DFT results

According to RS-DDH, silicon dioxide [P6322, No. 182] (-1.6% uniaxial strain along [0001]) has a calculated minimum vertical band gap of 9.987 eV. As measured, unstrained SiO2 (P42/mnm) has an optical gap of 8.75 eV (single crystal, 290 K, optical absorption threshold).